{"compound": "TiVC2", "space_group": "R-3m", "system": "(10-10) surface, 4.3 Å film", "method": "LDA", "D(E) averaged from about 0.2 eV below to about 0.2 eV above E_F [states/eV per atom]": 0.617}
{"compound": "hexagonal gallium aluminum nitride GaAl2N3", "space_group": "No. 186", "system": "Ge-on-Al substitution (Ge_{Al}) (site 2 of 2), 1 in 16", "method": "PBE", "ΔE_sub [eV]": 4.48}
{"compound": "ilmenite-type ZnGeO3", "space_group": "No. 148", "system": "Sb-on-Ge substitution (Sb_{Ge}), 1 in 8", "method": "PBE", "lattice parameter a [Å]": 5.109, "c-axis lattice parameter [Å]": 14.20, "average distance from the impurity site to the 6 nearest atoms [Å]": 2.060, "relative change in mean atomic volume [%]": 3.396}
{"compound": "TiPdSi2", "space_group": "P21/m", "system": "(001) surface, 13.7 Å film", "method": "PBE", "D(E) averaged from about 0.2 eV below to about 0.2 eV above E_F [states/eV per atom]": 0.559}
{"compound": "pyrite-type PtSb2", "method": "PBE", "lattice parameter a [Å]": 6.547, "measured": "a = 6.44 Å"}
{"compound": "YPdAl", "space_group": "P31m", "system": "Zn substituting for Pd (9-fold site), 1 in 9", "method": "PBEsol", "ΔE_sub [eV]": 1.11}
{"compound": "cubic Al4AsN3", "space_group": "No. 215", "system": "Si-on-N substitution (Si_{N}), 1 in 12", "method": "PBE", "calculated E_LUMO − E_HOMO [eV]": 0.000}
{"compound": "orthorhombic manganese cobalt fluoride MnCoF4", "space_group": "No. 35", "method": "PBE", "lattice parameter a [Å]": 6.848, "b-axis length [Å]": 6.851, "c-axis lattice parameter [Å]": 3.285}
{"compound": "monoclinic HfTiNbVO8", "space_group": "No. 8", "method": "PBE+rVV10L", "remark": "doubtful: it includes the strain energy of another functional's geometry", "E_mix (ref. HfTiV2O8 and HfTiNb2O8, both Cm) [meV atom⁻¹]": -30.89}
{"compound": "monoclinic Ga3Al2N2P3", "space_group": "No. 8", "system": "neutral antisite Ga on the Al sublattice (Ga_{Al}) (next to 1 N), 30-atom cell, from the pure elements", "method": "MACE-MPA-0 (machine-learned potential)", "E_f [eV]": 0.86}
{"compound": "MoSi4C5", "space_group": "P3m1", "method": "GFN1-xTB (tight binding)", "bulk elastic modulus [GPa]": 171}
{"compound": "HfSnO4", "space_group": "P2/c", "system": "(001) surface, 10.6 Å film", "method": "PBE", "surface formation energy [J m⁻²]": 1.20}
{"compound": "trigonal tantalum tungsten carbide TaWC(11-20) surface", "space_group": "No. 156", "system": "4.6 Å film", "method": "PBE", "work function [eV]": 3.47}
{"compound": "delafossite CuInO2", "space_group": "R-3m", "system": "(10-10) surface, 5.7 Å film", "method": "PBEsol", "mean nearest-neighbor separation [Å]": 1.858, "film thickness measured between the outermost atomic centers [Å]": 5.207, "shortest interatomic contact [Å]": 1.723}
{"compound": "L10 PdPt", "space_group": "No. 123", "method": "PBE", "D(E) averaged from about 0.2 eV below to about 0.2 eV above E_F [states/eV per atom]": 1.803, "mean magnitude of the group velocity on the Fermi surface [10⁵ m/s]": 3.383}
{"compound": "rhombohedral Ca2F3Cl(11-20) surface", "space_group": "No. 160", "system": "7.8 Å film", "method": "HSE06@PBE", "electron affinity [eV]": 1.24}
{"compound": "NbMoSe4", "system": "sheet", "method": "r2SCAN", "remark": "doubtful", "D(E) averaged from about 0.4 eV below to about 0.4 eV above E_F [states/eV per atom]": 0.487}
{"compound": "PtCu3", "space_group": "Pm-3m", "system": "neutral Pt vacancy, 32-atom cell", "method": "PBEsol", "D(E) averaged from about 0.4 eV below to about 0.4 eV above E_F [states/eV per atom]": 0.405}
{"compound": "trigonal AuNiPdSn intermetallic", "space_group": "No. 156", "system": "(11-20) slab, 8.0 Å film", "method": "PBEsol", "remark": "doubtful", "D(E) averaged from about 0.2 eV below to about 0.2 eV above E_F [states/eV per atom]": 0.536}
{"compound": "trigonal magnesium mercury zinc sulfide Mg2HgZn3S6", "space_group": "No. 156", "system": "Li-on-Zn substitution (Li_{Zn}) (site 2 of 3), 1 in 9", "method": "PBEsol", "ΔE_sub [eV]": 0.22}
{"compound": "trigonal InGa2PSb2", "space_group": "No. 156", "system": "Ge-on-Sb substitution (Ge_{Sb}) (next to 3 Ga and 1 In), 1 in 8", "method": "PBE", "D(E) averaged from about 0.4 eV below to about 0.4 eV above E_F [states/eV per atom]": 0.148}
{"compound": "NbNi3", "space_group": "Pmmn", "system": "(100) surface, 6.3 Å film", "method": "PBEsol", "work function [eV]": 4.80}
{"compound": "LiTi2O4", "space_group": "I41/amd", "system": "neutral Li-on-Ti antisite, 28-atom cell", "method": "PBEsol", "D(E) averaged from about 0.4 eV below to about 0.4 eV above E_F [states/eV per atom]": 0.159}
{"compound": "gallium sulfide GaS", "system": "sheet", "method": "HSE06", "VBM depth below vacuum [eV]": 6.73}
{"compound": "monoclinic Mo2SSe2Te", "space_group": "No. 11", "system": "sheet, 2 layers", "method": "PBE", "hole effective mass (harmonic mean over directions) [m_e]": 1.677}
{"compound": "tetragonal RuCuAl4 intermetallic", "space_group": "No. 97", "system": "(100) slab, 12.0 Å film", "method": "LDA", "D(E) averaged from about 0.2 eV below to about 0.2 eV above E_F [states/eV per atom]": 0.515}
{"compound": "monoclinic CSi3", "space_group": "No. 12", "method": "r2SCAN", "mass density [g cm⁻³]": 2.662, "mean nearest-neighbor separation [Å]": 1.963, "lattice parameter a [Å]": 11.61, "b-axis length [Å]": 3.420, "c-axis lattice parameter [Å]": 6.151, "interaxial angle β in the conventional cell [°]": 100.3}
{"compound": "cubic spinel CdIn2O4", "system": "neutral interstitial In (In_{i}), 28-atom cell, from the pure elements", "method": "r2SCAN", "remark": "doubtful: it includes the strain energy of another functional's geometry", "E_f [eV]": 3.18}
{"compound": "trigonal W4SSe7", "space_group": "No. 156", "system": "Br-on-Se substitution (Br_{Se}) (site 2 of 7), 1 in 21", "method": "HSE06", "calculated width of the largest electronic gap close to E_F [eV]": 0.906, "calculated E_LUMO − E_HOMO [eV]": 0.000}
{"compound": "γ-InSe", "space_group": "No. 160", "system": "sheet, 1 layer", "method": "LDA", "electron affinity [eV]": 4.76, "measured": "InSe (layered, R3m): electron affinity = 4.45 eV (few layers)"}
{"compound": "hexagonal Ni7Sn4 intermetallic", "space_group": "No. 187", "system": "neutral Sn vacancy defect (v_{Sn}) (8-fold site), 33-atom cell", "method": "PBE", "D(E) averaged from about 0.4 eV below to about 0.4 eV above E_F [states/eV per atom]": 0.661}
{"compound": "monoclinic titanium iridium nickel silicide Ti4IrNi3Si4", "space_group": "No. 6", "system": "neutral Ti vacancy defect (v_{Ti}) (next to 2 Ir, 4 Ni and 5 Si), 24-atom cell, from the pure elements", "method": "r2SCAN", "E_f [eV]": 3.82}